Task: estimate the DFT-LDA result for Y2CoMnCSi2 (Cm).
Answer: average DOS within approximately ±0.2 eV of the Fermi level 0.477 states/eV per atom

Q: What does HSE06 hybrid DFT give for In3GaBAs5 (R3m, no. 160)?
A: The computed energy band gap is 0.00 eV.

Experiment gives La3NbO7 (Cmcm) a = 11.176, b = 7.639, c = 7.761 Å (polycrystal, X-ray diffraction, on the paper's own axes).
Task: estimate the HSE06 hybrid DFT result for La3NbO7 (Cmcm, no. 63) (+1.6% [010] uniaxial strain).
Answer: unit cell dimension a 11.07 Å, b lattice parameter 7.693 Å, cell parameter along the c axis 7.757 Å, ρ 6.252 g/cm3, average nearest-neighbour interatomic distance 2.157 Å and shortest Nb–X distance (X in the first shell) 1.984 Å

Task: estimate the r2SCAN meta-GGA result for Co4CuIn (F-43m, no. 216) (tetrahedral spin order).
Answer: average DOS within approximately ±0.2 eV of the Fermi level 1.158 states/eV per atom and max. atomic spin moment ms 1.425 μB

Q: What does PET-MAD-S 1.6 (machine-learned potential) give for Hf3Si5Ge (C2) (remark: without LO-TO splitting)?
A: The maximum zone-center phonon frequency (no LO-TO splitting) is 328 cm⁻¹.

Q: What does r2SCAN meta-GGA give for Pb2SbTaO6 (R-3, no. 148) (under 6 GPa)?
A: The average volume per atom is 14.0 A^3/atom.

Q: What does HSEsol give for Fe7Ga (I4/mmm) (remark: doubtful)?
A: The average volume per atom is 12.2 A^3/atom.

Task: estimate the PET-OMat-S (machine-learned potential) result for Co5Pd3 (Pmm2, no. 25).
Answer: bulk modulus 154 GPa

Q: What does SevenNet-0 (machine-learned potential) give for Mn2CoAl2B2 (Cmmm, no. 65) (remark: doubtful: it relaxed to a cell whose proportions differ from the given one's by over 8%)?
A: The Hill shear modulus is 70.62 GPa, the Young's modulus (Voigt–Reuss–Hill average) is 189.6 GPa, the VRH Poisson's ratio is 0.342, the aggregate compressional wave velocity VP is 7.083 km/s, the vt (polycrystal) is 3.469 km/s and the Debye temperature ΘD from the average sound velocity is 540.6 K.

Q: What does GGA-PBEsol give for YCuS2 (C2/m, no. 12) (remark: doubtful)?
A: The conduction-band effective mass is 0.78 m_0.

Q: What does r2SCAN+rVV10 give for C4H12I4N2 (P-1) (remark: doubtful)?
A: The conduction-band effective mass is 1.26 m_0.

Task: estimate the DFT-LDA result for MnAl2Ga (P63/mmc, no. 194) (90° spin spiral).
Answer: magnetic moment per atom 0.00 Bohr magnetons per atom

Q: What does r2SCAN+D4 give for C5As4 (R3c)?
A: The hole effective mass (harmonic mean over directions) is 1.046 m_0.

Task: estimate the r2SCAN meta-GGA result for TiNi2Si6 (P-3m1, no. 164).
Answer: E_f -0.33 eV per atom

Q: What does r2SCAN meta-GGA give for ordered Cd0.625Hg0.375S (P3m1, no. 156) (P3m1-ordered, unlike-pair fraction 12%)?
A: The average volume per atom is 25.7 A^3/atom.

Q: What does TASK give for SnSiP2 (I-42d)?
A: The average DOS within approximately ±0.2 eV of the Fermi level is 0.082 states/eV per atom.

Measurements on unstrained TiCu2Al (Fm-3m) find a volume of 13.66 Å³/atom (diffraction).
Task: estimate the EAM (force field) result for TiCu2Al (P63/mmc) (-0.75% biaxial strain in the (0001) plane).
Answer: average volume per atom 15.3 A^3/atom

Q: What does PBEsol0 give for FeGaI6 (Cm) (at 2 GPa)?
A: The computed energy band gap is 2.31 eV.

Q: What does PET-MAD-S 1.6 (machine-learned potential) give for SrRh2SiGe (I4mm, no. 107)?
A: The Debye temperature ΘD from the average sound velocity is 371.0 K.

Q: What does r2SCAN meta-GGA give for Ir2Co3PtAl2 (Pmmm, no. 47) (-0.5% (001) biaxial strain)?
A: The d_max from Ir to its first coordination shell is 2.736 Å and the relative change in the (001) interplanar spacing is 0.577 %.

Task: estimate the DFT-LDA result for HfAlGe (Cmcm, no. 63).
Answer: average volume per atom 17.1 A^3/atom

Q: What does GGA-PBEsol give for Ba2SrIrO6 (Fm-3m) (remark: doubtful)?
A: The E_f is -2.14 eV per atom.

Task: estimate the GGA-PBEsol result for GaNbO4 (Cmmm, no. 65) (remark: without LO-TO splitting).
Answer: maximum zone-center phonon frequency (no LO-TO splitting) 797 cm⁻¹

Task: estimate the PET-OMat-S (machine-learned potential) result for Fe2In (P-3m1, no. 164) (keeping the Fe2Al lattice).
Answer: Hill shear modulus 78.39 GPa, Young's modulus (Voigt–Reuss–Hill average) 216.8 GPa, stiffness matrix element C11 476.9 GPa, stiffness matrix element C12 244.0 GPa, stiffness matrix element C13 203.6 GPa and stiffness matrix element C33 524.4 GPa

Q: What does GGA-PBEsol give for CsMnOSe (P4/nmm, no. 129) (remark: not the ground state)?
A: The average volume per atom is 24.0 A^3/atom.

Task: estimate the GGA-PBEsol result for Co6PdRu (Pmm2, no. 25).
Answer: magnetic moment per atom 1.24 Bohr magnetons per atom

Q: What does MACE-MPA-0+D3(BJ) (machine-learned potential) give for LiZrCoSi (F-43m) (on the lattice of LiZrIrSi)?
A: The Hill shear modulus is 70.81 GPa, the Young's modulus (Voigt–Reuss–Hill average) is 165.7 GPa, the stiffness matrix element C11 is 154.4 GPa, the stiffness matrix element C12 is 48.27 GPa, the stiffness matrix element C44 is 85.88 GPa and the VRH Poisson's ratio is 0.170.

Q: What does GGA-PBEsol give for Mg3Zn3Se4Te2 (P3m1, no. 156) (keeping the Mg3Cd3Se4Te2 lattice)?
A: The conduction-band effective mass is 0.10 m_0.

Task: estimate the r2SCAN meta-GGA result for Mo6RhPd (Pm-3, no. 200).
Answer: E_f 0.07 eV per atom

Task: estimate the PET-MAD-S 1.6 (machine-learned potential) result for CsCdZn3As3 (Pmm2, no. 25).
Answer: E_f -0.38 eV per atom

Q: What does GGA-PBEsol give for Hg3S2Te (Cc) (P1 order) (remark: doubtful: it relaxed to a cell whose proportions differ from the given one's by over 8%)?
A: The average volume per atom is 28.3 A^3/atom.

Task: estimate the GGA-PBEsol result for Mg3V2O8 (R-3m, no. 166).
Answer: E_f -2.53 eV per atom